DFT results

Compound  Space group  Method  Result  measured
MnRhIrGa  F-43m  DFT (r2SCAN)  maximum local spin magnetic moment μ_spin within a sphere 3.82 Bohr magnetons  -
FeTh2Se5  C2/c  DFT (r2SCAN)  maximum local spin magnetic moment μ_spin within a sphere 3.40 Bohr magnetons; mean spin-splitting energy over the uppermost 1 eV of the occupied bands 0.057 eV; average spin splitting within 1 eV above the conduction band minimum 0.040 eV; stabilization energy of the best altermagnetic state over the best competing magnetic state 5.2 meV per magnetic atom  -
Na3NpS4  P2/c  DFT (r2SCAN)  maximum local spin magnetic moment μ_spin within a sphere 2.39 Bohr magnetons  -
Sc4ZrPd  P4/mmm  DFT (r2SCAN)  maximum local spin magnetic moment μ_spin within a sphere 0.33 Bohr magnetons  -
La3MoO6  R-3  r2SCAN+U  maximum local spin magnetic moment μ_spin within a sphere 1.86 Bohr magnetons  -
Ag2NiF8  P21/c  r2SCAN+U  maximum local spin magnetic moment μ_spin within a sphere 1.71 Bohr magnetons; mean spin-splitting energy over the uppermost 1 eV of the occupied bands 0.014 eV; average spin splitting within 1 eV above the conduction band minimum 0.014 eV  -
Ti2Se3  P21/m  DFT (r2SCAN)  maximum local spin magnetic moment μ_spin within a sphere 0.59 Bohr magnetons  -
Sr3Fe2IrO9  P-3m1  r2SCAN+U  maximum local spin magnetic moment μ_spin within a sphere 3.82 Bohr magnetons  -
Lu2Cu2O5  Pna21  DFT (r2SCAN)  maximum local spin magnetic moment μ_spin within a sphere 0.64 Bohr magnetons; mean spin-splitting energy over the uppermost 1 eV of the occupied bands 0.004 eV; average spin splitting within 1 eV above the conduction band minimum 0.00 eV; stabilization energy of the best altermagnetic state over the best competing magnetic state 0.5 meV per magnetic atom  -
Ca2Cu3O5  Immm  r2SCAN+U  maximum local spin magnetic moment μ_spin within a sphere 0.62 Bohr magnetons  -
TiNi  P31m  DFT (r2SCAN)  maximum local spin magnetic moment μ_spin within a sphere 0.38 Bohr magnetons  -
rhombohedral LaFeO3  -  r2SCAN+U  maximum local spin magnetic moment μ_spin within a sphere 3.92 Bohr magnetons; mean spin-splitting energy over the uppermost 1 eV of the occupied bands 0.018 eV; average spin splitting within 1 eV above the conduction band minimum 0.010 eV; stabilization energy of the best altermagnetic state over the best competing magnetic state 74 meV per magnetic atom  LaFeO3 (Pnma): ordered moment 4.4 μB (for Fe, 110 K, neutron powder diffraction)
ThCr2Si2-type BaCo2As2  I4/mmm  DFT (r2SCAN)  maximum local spin magnetic moment μ_spin within a sphere 1.12 Bohr magnetons  -
Na2CuSi4O10  P-1  r2SCAN+U  maximum local spin magnetic moment μ_spin within a sphere 0.75 Bohr magnetons  -
ZnMnIn4S8  Cm  r2SCAN+rVV10  maximum local spin magnetic moment μ_spin within a sphere 4.33 Bohr magnetons  -
AgCo5Se8  Cm  DFT (r2SCAN)  maximum local spin magnetic moment μ_spin within a sphere 1.64 Bohr magnetons  -
Y8Al  I4/mmm  DFT (r2SCAN)  maximum local spin magnetic moment μ_spin within a sphere 0.32 Bohr magnetons; stabilization energy of the best altermagnetic state over the best competing magnetic state -15 meV per magnetic atom  -
Cu2MnPaO6  P1  r2SCAN+U  maximum local spin magnetic moment μ_spin within a sphere 3.32 Bohr magnetons  -
rock-salt MnTe  -  r2SCAN+rVV10  maximum local spin magnetic moment μ_spin within a sphere 4.38 Bohr magnetons  MnTe (hexagonal NiAs type, P63/mmc): ordered moment 4.8 μB (for Mn, neutron diffraction)
GdMgGa  P-62m  DFT (r2SCAN)  maximum local spin magnetic moment μ_spin within a sphere 7.20 Bohr magnetons  -
MnPd2Au6  C2/m  DFT (r2SCAN)  maximum local spin magnetic moment μ_spin within a sphere 4.30 Bohr magnetons  -
Sc8GaAl2  Immm  DFT (r2SCAN)  maximum local spin magnetic moment μ_spin within a sphere 0.55 Bohr magnetons  -
MnRuPdAl  F-43m  DFT (r2SCAN)  maximum local spin magnetic moment μ_spin within a sphere 3.83 Bohr magnetons  -
LiBa2PuO6  Fm-3m  r2SCAN+U  maximum local spin magnetic moment μ_spin within a sphere 1.23 Bohr magnetons  -
CuNi(CN)4  Cmcm  r2SCAN+rVV10  maximum local spin magnetic moment μ_spin within a sphere 0.70 Bohr magnetons  -
Li2FeCl4  Imma  r2SCAN+U  maximum local spin magnetic moment μ_spin within a sphere 3.61 Bohr magnetons; stabilization energy of the best altermagnetic state over the best competing magnetic state -4.4 meV per magnetic atom  -
Ca2V3O8  P63  r2SCAN+U  maximum local spin magnetic moment μ_spin within a sphere 0.76 Bohr magnetons; stabilization energy of the best altermagnetic state over the best competing magnetic state -2.1 meV per magnetic atom  -
Cu2US4  Imma  DFT (r2SCAN)  maximum local spin magnetic moment μ_spin within a sphere 1.21 Bohr magnetons; stabilization energy of the best altermagnetic state over the best competing magnetic state -5.9 meV per magnetic atom  -
K2NaUTe4  P2/m  r2SCAN+rVV10  maximum local spin magnetic moment μ_spin within a sphere 1.72 Bohr magnetons  -
CaPtF5  C2/c  DFT (r2SCAN)  maximum local spin magnetic moment μ_spin within a sphere 0.44 Bohr magnetons; mean spin-splitting energy over the uppermost 1 eV of the occupied bands 0.003 eV; average spin splitting within 1 eV above the conduction band minimum 0.003 eV; stabilization energy of the best altermagnetic state over the best competing magnetic state -0.1 meV per magnetic atom  -
PuHBr2  P63/mmc  r2SCAN+rVV10  maximum local spin magnetic moment μ_spin within a sphere 4.31 Bohr magnetons  -
Y4Pt  I4/m  DFT (r2SCAN)  maximum local spin magnetic moment μ_spin within a sphere 0.13 Bohr magnetons  -